When tetragonal Sn3Pb5O8 (I4mm, #107) is calculated with r²SCAN, the optical reflectance for 589 nm light is 22.52 %, the refractive index n (λ = 589 nm) is 2.805, the extinction coefficient at 589 nm is 0.046, the refractive index n (λ = 193 nm) is 1.593 and the extinction coefficient at 193 nm is 1.278.
We ran MACE-MPA-0 (machine-learned potential) on Ru2CoNi4 (Imm2) and found that its Hill-averaged shear modulus G_H is 106.6 GPa, its E_VRH is 276.7 GPa, its Hill-averaged Poisson ratio is 0.297, its polycrystalline longitudinal elastic wave velocity v_l is 6.111 km s⁻¹, its transverse wave speed c_T in a polycrystalline solid is 3.281 km s⁻¹ and its θ_D from elastic constants is 478.1 K.
We ran AM05 on orthorhombic Ba2BiTaO6 (Pmm2, #25) and found that its computed band-gap energy is 2.00 eV. In the lab, Ba2BiTaO6 (R-3) shows a band gap of 3.2 eV (film, 40 nm, optical absorption).
We ran OFR2 on WRe3P6Sb2 (Cm) (remark: doubtful: it includes the strain energy of another functional's geometry) and found that its E_form is -0.08 eV atom⁻¹.